| compound | symmetry | system | theory | remark | result | experiment |
|---|---|---|---|---|---|---|
| ZnPt6Sb | Fm-3m | - | optB88-vdW | doubtful: it includes the strain energy of another functional's geometry | formation energy -0.14 eV per atom | - |
| 3R-niobium disulfide | - | +3% shear strain between [11-20] and [0001] | HSE06+D3(BJ) | without LO-TO splitting | highest zone-center phonon frequency 412 cm⁻¹ | unstrained NbS2 (3-layer polytype, R3m): highest zone-centre phonon 450 cm⁻¹ (Raman spectroscopy) |
| Bi2Mg2Sr | Fmmm | - | hybrid DFT (HSE06) | - | computed band gap 0.45 eV | - |
| niobium monosulfide (NbS) | P-6m2 | - | PET-OMAD-S (machine-learned potential) | without LO-TO splitting | highest zone-center phonon frequency 362 cm⁻¹ | - |
| RuMoW | P4/nmm | - | DFT (r2SCAN) | - | formation energy 0.11 eV per atom | - |
| RuTaLiGe | F-43m | - | DFT (r2SCAN) | - | formation energy -0.46 eV per atom | - |
| In2TaTi3 | P4/mmm | at 10 GPa | AM05 | - | density of states within about 0.2 eV of the Fermi level 0.673 states/eV per atom | - |
| ZnSrSbH | P3m1 | - | MACE-MPA-0 (machine-learned potential) | - | bulk modulus 45 GPa | - |
| ordered Mg0.5Cd0.5Se | Cm | - | PET-OMAD-S (machine-learned potential) | - | bulk modulus 47 GPa | - |
| LiAgSe | F-43m | on the lattice of LiAgTe | DFT (PBEsol) | - | mean distance to the nearest neighbour 2.782 Å; mean distance from the Se site to its 4 nearest neighbours 2.782 Å | - |
| Sn4Au3CuSb4 | P-43m | - | DFT (r2SCAN) | - | computed band gap 0.00 eV | - |
| half-Heusler PtHfGe | F-43m | - | PET-OMAD-S (machine-learned potential) | - | bulk modulus 157 GPa | - |
| MoW3Si2C6 | P3m1 | - | hybrid DFT (HSE06) | - | volume 11.8 Å³ per atom | - |
| Sn3HfSSe7 | P3m1 | +2.4% biaxial strain in the (0001) plane | r2SCAN+D3(BJ) | - | energy relative to the unstrained cell 12.11 meV/atom; mean in-plane stress, positive in tension 3.027 GPa | - |
| Pt2Ca2Mg | Immm | - | hybrid DFT (HSE06) | doubtful: it includes the strain energy of another functional's geometry | formation energy -0.94 eV per atom | - |
| KGeTaO5 | C2/c | - | MACE-MPA-0 (machine-learned potential) | - | lowest optical phonon at the zone centre (negative if imaginary) 83.18 cm⁻¹ | - |
| Co2SbAsS2 | P2_1 | +1% uniaxial strain along [001] | DFT (r2SCAN) | - | volume 15.6 Å³ per atom | - |
| Zr2HfSiC4 | P3m1 | +1.5% biaxial strain in the (11-20) plane | SevenNet-l3i5+D3(BJ) (machine-learned potential) | - | energy relative to the unstrained cell 4.581 meV/atom; mean in-plane stress, positive in tension 3.387 GPa | - |
| TaNbMo2 | Fm-3m | - | PBEsol+DMFT | - | computed band gap 0.00 eV | - |
| Ba2LaFeO6 | Fm-3m | - | LAK | not the ground state | largest spin moment on one atom 2.849 μB | - |
| ordered W0.5Mo0.5Pt | P4/mmm | - | DFT (PBEsol) | - | longitudinal speed of sound in a polycrystal 5.349 km/s; transverse speed of sound in a polycrystal 2.963 km/s; elastic Debye temperature 398.6 K | - |
| NaMgBi | R-3m | - | DFT (PBEsol) | - | elastic constant C33 47.17 GPa; elastic constant C44 15.60 GPa; Poisson's ratio (Hill average) 0.244; longitudinal speed of sound in a polycrystal 3.240 km/s; transverse speed of sound in a polycrystal 1.886 km/s; elastic Debye temperature 200.9 K | - |
| W3Ti2 | R-3m | +3% biaxial strain in the (0001) plane | DFT (PBEsol) | - | density of states within about 0.2 eV of the Fermi level 1.184 states/eV per atom; energy relative to the unstrained cell 28.11 meV/atom; mean in-plane stress, positive in tension 9.141 GPa | - |
| ZrPbP2O8 | P-3m1 | - | DFT (PBEsol) | without LO-TO splitting | highest zone-center phonon frequency 1156 cm⁻¹ | - |